DFT results

Calculations on Ag₂SiS₃ (space group Cmc2₁, orthorhombic) with PBEsol+U yield a hole conductivity effective mass (directional harmonic mean) of 0.750 m0. Calculations on iridium silicide (Ir₂Si) (space group P6̄2m, hexagonal) with PET-OMat-S (machine-learned potential) (remark: without LO-TO splitting) yield a maximum zone-center phonon frequency (no LO-TO splitting) of 443 cm⁻¹. Calculations on Sr₂ZnO₂ClBr (space group I4mm, tetragonal) with DFT (r2SCAN) yield an E_form of -2.50 eV atom⁻¹. With N12, we obtain for Ir₃PtAl₄ intermetallic (space group Pmmm, orthorhombic) a volume per atom of 13.6 Å^3/atom. Calculations on HfRuCoZn intermetallic (space group F4̄3m, cubic) with DFT (PBEsol) (remark: without LO-TO splitting) yield a maximum zone-center phonon frequency (no LO-TO splitting) of 200 cm⁻¹. With LAK, we obtain for Zr₂Si₂TeSe (space group P4mm, tetragonal) (-2% (110) biaxial strain) an electronic DOS in a window of about ±0.2 eV centered on the Fermi energy of 0.113 states/eV per atom. Calculations on D03 triiron aluminide with EAM (force field) yield a lowest Γ-point phonon frequency excluding acoustic modes (imaginary reported as negative) of 227.9 cm⁻¹. Calculations on Au4In7Sb (space group P-43m) with r²SCAN+SOC yield a volume per atom of 23.9 Å^3/atom. With r²SCAN+D3(BJ), we obtain for V₂PtS₄Se₂ (space group P3m1, trigonal) (in the unit cell of Sn₂PtS₄Se₂) an electronic DOS in a window of about ±0.2 eV centered on the Fermi energy of 0.539 states/eV per atom, a spin polarisation of the electronic states near the Fermi level of 80.11 % and a maximum local spin moment of 1.495 μ_B. Calculations on ZrNi2Si2 (space group I4/mmm) (-0.75% biaxial strain in the (110) plane) with r²SCAN+rVV10 yield a volume per atom of 13.4 Å^3/atom. When unstrained ZrNi2Si2 (I4/mmm) is measured, the volume is 13.61 Å³/atom (diffraction). Calculations on aluminum copper germanide (Al₂Cu₃Ge) (space group R3̄m, rhombohedral) with PET-OMat-S (machine-learned potential) (remark: without LO-TO splitting) yield a maximum zone-center phonon frequency (no LO-TO splitting) of 331 cm⁻¹. Calculations on YTi₂Rh₃ intermetallic (space group P4/mmm, tetragonal) with hybrid DFT (HSE06) (remark: doubtful) yield an electronic DOS in a window of about ±0.2 eV centered on the Fermi energy of 0.273 states/eV per atom. Calculations on PtZn3 (space group P63/mmc) with DFT (PBEsol) yield an electron-phonon resistivity at 300 K of 8.6 μΩ cm. Calculations on HfTeHBr (space group R3m, rhombohedral) with MACE-MPA-0+D3(BJ) (machine-learned potential) yield a modulus of rigidity (Hill average) of 29.55 GPa, a polycrystalline Young's modulus (Hill) of 74.35 GPa, a C11 of 121.7 GPa, a C12 of 47.08 GPa, a C13 of 14.84 GPa and a C33 of 82.34 GPa. Calculations on hafnium ruthenium germanide (HfRu₂Ge) (space group Fm3̄m, cubic) with hybrid DFT (HSE06) yield a calculated electronic band gap of 0.55 eV. With r²SCAN+D3(BJ), we obtain for TiPt₂S₃Se₃ (space group Cm, monoclinic) (-2.25% (001) biaxial strain) a unit-cell parameter a of 17.61 Å, a unit-cell edge length b of 3.493 Å, a lattice parameter c of 5.877 Å, a calculated density of 7.086 g/cc, an average nearest-neighbor distance of 2.399 Å and a shortest S–X distance (X in the first shell) of 2.315 Å.